Simulation summary

formula & space group & case & method & result & experimental value \\
\hline
Li$_2$ZrWO$_6$ & R3, No. 146 & substitutional vanadium impurity at the tungsten site, 1 out of 4 & GGA-PBEsol & a 5.150 angstrom; c 13.84 angstrom; average nearest-neighbor distance at the 6-coordinate dopant site 1.895 angstrom; relative change in volume per atom -0.756 % & - \\
sudburyite (PdSb) & P63/mmc & - & GGA-PBEsol & a 4.087 angstrom; c 5.573 angstrom & a = 4.078, c = 5.591 Å (NiAs type) \\
Cd4Se3Te & P3m1 & In substituting for Cd (site 2 of 4), 1 in 16 & r2SCAN meta-GGA & a 4.426 angstrom; c 14.52 angstrom; average nearest-neighbor distance at the 4-coordinate dopant site 2.786 angstrom; relative change in volume per atom 1.109 % & - \\
GaSc3N4 & Cm & - & GGA-PBE & a 11.22 angstrom; b-axis length 3.578 angstrom; c 6.361 angstrom; mass density 4.111 g cm⁻³; average nearest-neighbour interatomic distance 2.058 angstrom; mean Sc–neighbor distance (4 nearest neighbors) 2.144 angstrom & - \\
YInO$_3$ & R3c, No. 161 & substitutional cerium impurity at the indium site, 12.5% Ce substitution & GGA-PBEsol & a 5.674 angstrom; c 14.83 angstrom; average nearest-neighbor distance at the 6-coordinate dopant site 2.301 angstrom; relative change in volume per atom 2.040 % & - \\
Ge2N2O & Cmc21 & - & GGA-PBEsol & a 9.343 angstrom; b-axis length 5.784 angstrom; c 5.128 angstrom & a = 9.312, b = 5.755, c = 5.105 Å (diffraction, on the paper's own axes) \\
ordered Al$_{0.75}$Ga$_{0.25}$N & Pm$\bar{3}$m, No. 221 & substitutional titanium impurity at the gallium site, 1 out of 4 & GGA-PBEsol & a 4.103 angstrom; average nearest-neighbor distance at the 6-coordinate dopant site 2.073 angstrom; relative change in volume per atom 0.562 % & - \\
Sr$_2$TiRuO$_6$ & P4/mmm, No. 123 & substitutional nitrogen impurity at the oxygen site (next to 2 Ru), 8.33% N substitution & GGA-PBE & a 5.615 angstrom; c 3.891 angstrom; average nearest-neighbor distance at the 2-coordinate dopant site 1.777 angstrom; relative change in volume per atom 0.285 % & - \\
1T-PtS$_2$ & - & - & rev-vdW-DF2 & a 3.587 angstrom; c 4.882 angstrom; mass density 7.912 g cm⁻³; average nearest-neighbour interatomic distance 2.404 angstrom; mean interlayer spacing ⟨d⟩ 4.882 angstrom & a = 3.54, c = 5.02 Å (CdI2 type (C6)), density = 7.66 g/cm³ (hexagonal, powder) \\
CuTe & - & sheet & r2SCAN meta-GGA & a 3.247 angstrom; b-axis length 4.003 angstrom; vertical distance between the top and bottom atoms 3.797 angstrom & - \\
MoSTe & P-3m1 & Se substituting for S, 1 in 8 & PBE+D3(BJ) & a 3.322 angstrom; c 12.96 angstrom; average nearest-neighbor distance at the 3-coordinate dopant site 2.540 angstrom; relative change in volume per atom 0.835 % & - \\
InBi & P63/mmc & - & GGA-PBE & a 4.333 angstrom; c 7.841 angstrom; mass density 8.435 g cm⁻³; average nearest-neighbour interatomic distance 3.178 angstrom; minimum nearest-neighbour distance 3.178 angstrom & - \\
Sn2S3Se & P3m1 & Br substituting for S (site 3 of 3), 1 in 12 & PBE+D3(BJ) & a 3.732 angstrom; c 11.89 angstrom; average nearest-neighbor distance at the 3-coordinate dopant site 2.878 angstrom; relative change in volume per atom 2.781 % & - \\
cubic ZrC & - & - & GGA-PBEsol & a 4.668 angstrom; mass density 6.743 g cm⁻³; average nearest-neighbour interatomic distance 2.334 angstrom; minimum nearest-neighbour distance 2.334 angstrom & a = 4.7 Å, density = 6.73 g/cm³ (cubic, 293 K) \\
ordered Hf$_{0.25}$Zr$_{0.75}$O$_2$ & I$\bar{4}$2m, No. 121 & substitutional fluorine impurity at the oxygen site (next to 1 Hf and 1 Zr), 1 out of 16 & GGA-PBE & a 5.185 angstrom; c 10.40 angstrom; average nearest-neighbor distance at the 2-coordinate dopant site 2.232 angstrom; relative change in volume per atom 0.834 % & - \\
δ-TiH2 & Fm-3m & Hf substituting for Ti, 1 in 16 & r2SCAN meta-GGA & a 4.430 angstrom; average nearest-neighbor distance at the 8-coordinate dopant site 1.986 angstrom; relative change in volume per atom 1.408 % & - \\
TaMoSe$_4$ & P$\bar{6}$m2, No. 187 & - & PBE+D3(BJ) & a 3.352 angstrom; c 12.65 angstrom & - \\
La$_2$SnS$_5$ & Pbam, No. 55 & substitutional bismuth impurity at the tin site, 1 out of 4 & GGA-PBE & a 7.870 angstrom; b-axis length 11.46 angstrom; c 4.091 angstrom; average nearest-neighbor distance at the 6-coordinate dopant site 2.782 angstrom; relative change in volume per atom 1.016 % & - \\
BaSnZr$_2$O$_6$ & Pmm2, No. 25 & substitutional gold impurity at the tin site, 1 out of 4 & r2SCAN meta-GGA & a 4.184 angstrom; b-axis length 8.497 angstrom; c 4.187 angstrom; average nearest-neighbor distance at the 4-coordinate dopant site 2.345 angstrom; relative change in volume per atom 0.849 % & - \\
SrPd2PAs & P4mm & K substituting for Sr, 16.7% K & GGA-PBE & a 4.284 angstrom; c 5.335 angstrom; average nearest-neighbor distance at the 16-coordinate dopant site 3.373 angstrom; relative change in volume per atom 0.027 % & - \\
ordered Si$_{0.5}$Ge$_{0.5}$ & Imm2, No. 44 & substitutional arsenic impurity at the germanium site, -1% biaxial strain in the (001) plane ({100} in the parent tetragonal cell), 1/16 doping & GGA-PBEsol & a 3.877 angstrom; b-axis length 6.706 angstrom; c 6.885 angstrom; average nearest-neighbor distance at the 4-coordinate dopant site 2.451 angstrom; relative change in volume per atom 0.244 % & - \\
BiSbS$_2$I$_2$ & Pmc2$_1$, No. 26 & substitutional tin impurity at the bismuth site, 1 out of 4 & PBE+D3(BJ) & a 4.075 angstrom; b-axis length 10.18 angstrom; c 8.451 angstrom; average nearest-neighbor distance at the 3-coordinate dopant site 2.631 angstrom; relative change in volume per atom -0.385 % & - \\
Mg$_6$SnAs & Amm2, No. 38 & substitutional silver impurity at the magnesium site (next to 10 Mg and 2 Sn), 4.17% Ag substitution & GGA-PBEsol & a 5.028 angstrom; b-axis length 5.973 angstrom; c 11.59 angstrom; average nearest-neighbor distance at the 12-coordinate dopant site 3.095 angstrom; relative change in volume per atom -1.085 % & - \\
AlN & Fm-3m & - & GGA-PBE & a 4.076 angstrom & a = 4.045 Å (powder) \\